Computed values

| crystal | space group | system | measured | method | volume [Å³/atom] |
|---|---|---|---|---|---|
| Rb2CrF6 | Fm-3m | +3% equibiaxial strain in (001) | unstrained Rb2CrF6 (Fm-3m): volume 17.20 Å³/atom (diffraction) | DFT (PBE) | 18.4 |
| ordered MgTe0.75Se0.25 | P-43m | - | - | DFT (r2SCAN) | 31.7 |